RhAu2Bi4 (C2/m), neutral Au-on-Rh antisite, 28-atom cell, from the pure elements
functional: BLYP
remark: doubtful: it includes the strain energy of another functional's geometry
formation energy E_f: 0.8 eV

HfZrCu6 (R-3), (11-20) surface, 11.1 Å film
functional: r2SCAN meta-GGA
E_surf: 1.9 J m⁻²

1T-PdTe2, platinum incorporated on the palladium sublattice, sublattice concentration 1/9
functional: HSE06 hybrid DFT
N(E) within ~0.4 eV of EF: 0.350 states/eV per atom

Zr5Ru (C2/m)
functional: r2SCAN meta-GGA
length of lattice vector a: 11.01 Å
cell length b: 3.318 Å
lattice constant c: 7.393 Å

wolframite-type NiMoO4, rhenium incorporated on the molybdenum sublattice, sublattice concentration 1/4
functional: r2SCAN meta-GGA
remark: not the ground state
computed max. energy gap near EF: 0.850 eV
computed HOMO-LUMO gap: 0.000 eV
experiment: undoped NiMoO4 (P2/c): band gap 1.7 eV (polycrystal, 295 K, optical reflectance edge)

TaRu6Ga5 (Cmmm), (010) slab, t_film = 12.8 Å
functional: r2SCAN meta-GGA
N(E) within ~0.2 eV of EF: 0.766 states/eV per atom

Fe8Ga (I4/mmm), (110) slab, t_film = 17.9 Å
functional: r2SCAN meta-GGA
avg. NN distance rNN: 2.467 Å
slab thickness d between the centres of the outermost atoms: 16.29 Å
closest atom–atom distance: 2.437 Å

ordered Hf0.4Zr0.6C (C2/m), (100) slab, t_film = 14.2 Å
functional: r2SCAN meta-GGA
avg. NN distance rNN: 2.238 Å
slab thickness d between the centres of the outermost atoms: 13.01 Å
closest atom–atom distance: 2.137 Å

Ga3Al2NP4 (Cm)
functional: DFT (PBEsol)
lowest optical phonon frequency at Γ (imaginary shown as negative): 89.15 cm-1

PbI2 (P3m1), 2D sheet, 3-layer-thick film
functional: HSE12
E_vac − E_CBM: 3.6 eV

TiV5 (Cmmm), (100) slab, t_film = 4.3 Å
functional: MEAM (force field)
remark: doubtful: this method may have relaxed the cell to another structure than the given one
E_surf: 2.2 J m⁻²

YAuAl (Pnma), gallium incorporated on the gold sublattice, sublattice concentration 1/8
functional: r2SCAN meta-GGA
N(E) within ~0.4 eV of EF: 0.456 states/eV per atom

Cu2Al3 (P-3m1), niobium incorporated on the copper sublattice, sublattice concentration 1/18
functional: r2SCAN meta-GGA
length of lattice vector a: 4.143 Å
lattice constant c: 5.023 Å
avg. dopant–NN distance (11 neighbors): 2.658 Å
change in average atomic volume: 2.646 %

VOF3 (P2_1/c), 2D sheet, 2-layer-thick film
functional: HSE06+D3(BJ)
ionisation energy: 11.3 eV

L12 PtNi3, scandium incorporated on the nickel sublattice, sublattice concentration 1/24
functional: r2SCAN meta-GGA
N(E) within ~0.4 eV of EF: 1.096 states/eV per atom
spin polarization near the Fermi level: -70.07 %
largest on-site spin moment: 0.945 Bohr magnetons

Li2RaSiS4 (I-42m), (100) slab, t_film = 6.6 Å
functional: DFT (PBEsol)
ionisation energy: 5.9 eV